Simulation summary

compound & space group & system & expt. & functional & calculated band gap E_g [eV] \\
\hline
Ti4Pt3NiGe4 & R3m & - & - & HSE06 & 1.2 \\
SrO₂ & Cmcm, no. 63 & +2.25% [001] uniaxial strain, lateral dimensions fixed & - & HSE06 & 4.4 \\
hexagonal MoTe₂ & - & +2.25% axial strain in the [11̄00] direction & unstrained MoTe2 (P63/mmc): band gap 0.94 eV (room-temperature photoluminescence) & TASK & 1.0 \\
CdZn4Se5 & R3m & -1.5% biaxial strain in the (0001) plane & Cd0.2Zn0.8Se (alloy, zincblende, F-43m): band gap 2.37 eV (film, 300 K, spectroscopic ellipsometry) & HSE06 & 1.9 \\
CuCdGaS3 & Cm & - & - & HSE06 & 1.4 \\
ZrScRh₁₀ & C2/m, no. 12 & -2.25% [100] uniaxial strain, lateral dimensions fixed & - & HISS & 0.0 \\
CaGe2O5 & P-1 & -2% biaxial strain in the (100) plane & - & HISS & 6.3 \\
Cs₂NaIrF₆ & Fm3̄m, no. 225 & - & - & HSE06 & 4.4 \\